DFT results

Compound & Space group & System & Method & Remark & Volume [Å³ per atom] & measured \\
\hline
hexagonal HfTiN2 & No. 187 & - & rSCAN & - & 10.5 & - \\
tetragonal GeSc2Se2Te2 & No. 119 & - & PET-OMat-S (machine-learned potential) & - & 26.5 & - \\
NiAs-type MnSb & P63/mmc & - & AM05 & - & 18.7 & volume = 21.26 Å³/atom (diffraction) \\
orthorhombic PbGeSTe & No. 59 & - & PET-OMAD-S (machine-learned potential) & - & 25.6 & - \\
rhombohedral CoNi3Ge4 & No. 146 & - & DFT-PBEsol & - & 12.4 & - \\
Bi2RuFeO6 & R3 & -1.2% biaxial strain in the (0001) plane & DFT-PBEsol & - & 12.1 & - \\
rhombohedral MgHf & No. 166 & - & DFT-r2SCAN & - & 21.8 & - \\
hexagonal MoSSe & No. 187 & 3 GPa & GFN1-xTB (tight binding) & doubtful: it relaxed to a cell whose proportions differ from the given one's by over 8% & 18.0 & - \\
ZrO2 & Pca21 & - & DFT-r2SCAN & - & 11.4 & volume = 11.28 Å³/atom (diffraction) \\
monoclinic WC2SiO8 & No. 6 & - & DFT-r2SCAN & - & 10.6 & - \\
LiPS3 & C2/m & +1% uniaxial strain along [010] & SevenNet-l3i5+D3(BJ) (machine-learned potential) & - & 19.6 & unstrained LiPS3 (C2/m): volume = 20.67 Å³/atom (diffraction) \\
monoclinic TaW2Ge3Si3 & No. 8 & - & DFT-PBEsol & - & 14.4 & - \\
hexagonal MoReSe4 & No. 187 & - & DFT (LDA) & - & 19.5 & - \\
B20 osmium monosilicide & - & - & PET-OMAD-S (machine-learned potential) & - & 13.3 & volume = 13.22 Å³/atom (diffraction) \\
wurtzite gallium antimonide & - & +1.2% axial strain in the [11-20] direction & DFT-r2SCAN & - & 29.0 & - \\
ZrTiPt2Si4 & Pm & - & PET-MAD-S 1.6 (machine-learned potential) & - & 15.1 & - \\
trigonal Ga5AlN6 & No. 156 & - & DFT-PBE & - & 11.9 & - \\
monoclinic Ag7CuNi4Sn4 & No. 6 & (010) biaxial strain, ε = -1% & MACE-MPA-0 (machine-learned potential) & - & 16.7 & - \\
cubic K2WAgBr6 & No. 225 & 2 GPa & PET-MAD-S 1.6 (machine-learned potential) & - & 29.2 & - \\
monoclinic Hg6TeS2Se3 & No. 8 & - & DFT-PBE & - & 31.0 & - \\
TaNbO5 & Pmn21 & +1.5% biaxial strain in the (001) plane & DFT-PBEsol & - & 14.1 & - \\
θ-aluminium oxide & No. 12 & - & PET-OMAD-S (machine-learned potential) & - & 9.4 & volume = 9.37 Å³/atom (diffraction) \\
SiGe & Pmna & - & MACE-MPA-0 (machine-learned potential) & - & 21.7 & - \\
tetragonal MgMnTe2 & No. 115 & - & MACE-MPA-0 (machine-learned potential) & not the ground state & 33.8 & - \\
orthorhombic Ga2BAs3 & No. 44 & (010) biaxial strain, ε = -1% & DFT-PBE & - & 19.9 & - \\
cubic WNb & No. 221 & 4 GPa & DFT-PBE & - & 16.7 & - \\
In2AlP2As & P3m1 & -3% biaxial strain in the (0001) plane & DFT-PBE & - & 24.3 & - \\
orthorhombic Co3Ag & No. 47 & - & PET-OMat-S (machine-learned potential) & - & 12.7 & - \\
orthorhombic KLaZr2O6 & No. 25 & 6 GPa & DFT-PBE & - & 13.9 & - \\
tetragonal SnSiO4 & No. 82 & - & DFT-PBE & - & 18.5 & - \\
cubic PdNi3 & No. 225 & - & PET-OMat-S (machine-learned potential) & - & 12.1 & - \\
orthorhombic Na3SbAs2I2 & No. 42 & - & PET-OMAD-S (machine-learned potential) & doubtful: it relaxed to a cell whose proportions differ from the given one's by over 8% & 29.0 & - \\